DFT results

Task: estimate the GW (G0W0@PBE) result for InAlP₂ (space group P4̄m2, No. 115) ([001] axis strained uniaxially by -3%).
Answer: calculated band gap 2.2 eV
As measured, In0.5Al0.5P (zincblende random alloy, F-43m) has a smallest direct gap of 2.6 eV (film, low-temperature optical absorption).

Task: estimate the DFT (PBE) result for a freestanding sheet of SrBrI.
Answer: calculated smallest direct gap 4.563 eV

Task: estimate the HSE06@PBE result for β-Si3N4 (space group P63/m) (started as P63/m).
Answer: calculated band gap 5.7 eV
When Si3N4 (amorphous) is measured, the band gap is 5.0 eV (stoichiometric).

Q: What does Stillinger-Weber (force field) give for HgZn3S2Se2 (space group Amm2)?
A: The volume is 23 Å³ per atom.

Q: What does DFT (PBE) give for K₃NaSe₂O₆ (space group P3̄, No. 147) (remark: doubtful: it includes the strain energy of another functional's geometry)?
A: The formation energy is -1.4 eV per atom.

Task: estimate the SCAN result for MgSnO₂ (space group P4/nmm, No. 129) (remark: doubtful: it includes the strain energy of another functional's geometry).
Answer: formation energy -2.0 eV per atom

Q: What does DFT (PBE) give for Ce₄AuZnCu₂ (space group Pmmm, No. 47)?
A: The density of states within about 0.2 eV of the Fermi level is 2.296 states/eV per atom.

Q: What does CHGNet 0.3.0 (machine-learned potential) give for GeSi₂N₄ (space group R3m, No. 160) (at a pressure of 10 GPa)?
A: The volume is 9 Å³ per atom.

Q: What does DFT (r2SCAN) give for Rb₂LiSbI₆ (space group Fm3̄m, No. 225)?
A: The density is 4.149 g/cm³, the mean distance to the nearest neighbour is 3.217 Å, the lattice constant a is 11.93 Å and the mean distance from the Rb site to its 12 nearest neighbours is 4.219 Å.

Task: estimate the GFN1-xTB (tight binding) result for Ga₆AlP₂As₅ (space group R3m, No. 160) ([0001] axis strained uniaxially by +1%).
Answer: volume 23 Å³ per atom

Task: estimate the DFT (r2SCAN) result for delafossite CuInO₂ (space group R3̄m, No. 166).
Answer: lowest optical phonon at the zone centre (negative if imaginary) 122.3 cm⁻¹

Q: What does SevenNet-0 (machine-learned potential) give for C₇Si₅ (space group Cm, No. 8) (remark: without LO-TO splitting)?
A: The highest zone-center phonon frequency is 1016 cm⁻¹.

Task: estimate the DFT (PBE) result for MgZnO₂ (space group P3m1, No. 156) ((0001) plane strained biaxially by -0.5%).
Answer: mean electron effective mass 0.26 electron masses

Q: What does DFT (PBE) give for BaAl₂HfO₆ (space group P4/mmm, No. 123)?
A: The lattice constant a is 3.771 Å, the lattice constant c is 7.519 Å, the density is 7.234 g/cm³ and the mean distance to the nearest neighbour is 2.011 Å.

Task: estimate the WC result for MoWO₆ (space group P4mm, No. 99) ((110) plane strained biaxially by +1.2%) (remark: doubtful: the cells may differ in a second way, such as a distortion that only some of them made, so their differences needn't come from the stated change).
Answer: mean electron effective mass 0.44 electron masses

Task: estimate the DFT (PBE) result for BiNb₂AsS₄ (space group P3̄m1, No. 164).
Answer: volume 21 Å³ per atom